Formula; Space group; Case; Theory; Remark; Result; experiment
ordered SnS1.5Se0.5; Ima2; +1% isotropic strain within the (001) plane; DFT-PBEsol; -; "energy relative to the unstrained cell 1.172 meV/atom; mean in-plane stress, positive in tension 0.835 GPa"; -
ordered Zr0.5Ti0.5O2; Cmmm; -1.6% isotropic strain within the (100) plane; DFT-PBE; -; "energy relative to the unstrained cell 10.20 meV/atom; mean in-plane stress, positive in tension -8.511 GPa"; -
nickel phosphide Ni3P; Pm-3m; -; DFT (LDA); -; volume 10.0 Å³ per atom; Ni3P (I-4): volume = 10.98 Å³/atom (diffraction)
LaGdV2O6; P4/mmm; -; DFT-HSE06; not the ground state; theoretical band gap 0.00 eV; -
mercury chromium oxide Hg2CrO4; I4/mmm; -; DFT-r2SCAN; -; "density of states within about 0.2 eV of the Fermi level 0.284 states/eV per atom; spin polarisation near the Fermi level 51.79 %; largest spin moment on one atom 1.635 μB"; -
ordered Ta0.5Nb0.5WC2; P2/m; -1% isotropic strain within the (100) plane; DFT-PBE; -; "density of states within about 0.2 eV of the Fermi level 0.399 states/eV per atom; energy relative to the unstrained cell 3.912 meV/atom; mean in-plane stress, positive in tension -5.796 GPa"; -
ordered MgSe0.8Te0.2; I-4m2; -; DFT-PBEsol; -; elastic Debye temperature 225.7 K; -
HfSiC2; P63mc; -; DFT-PBEsol; doubtful: it includes the strain energy of another functional's geometry; formation energy -0.02 eV per atom; -
Ta3Ag3Sn2; P4mm; -; DFT (LDA); -; formation energy 0.07 eV per atom; -
CoNiGe2Si2; R-3m; +2.25% shear strain between [1-100] and [0001]; PET-OMat-S (machine-learned potential); -; "energy relative to the unstrained cell 0.899 meV/atom; shear stress 0.895 GPa"; -
zinc-blende BP; F-43m; +3% biaxial strain in the (001) plane; GFN1-xTB (tight binding); -; volume 12.5 Å³ per atom; unstrained BP (F-43m): volume = 11.77 Å³/atom (diffraction)
barium titanium tin oxide Ba2TiSnO6; P4/mmm; +1% axial strain in the [001] direction; DFT-PBEsol; -; volume 13.3 Å³ per atom; -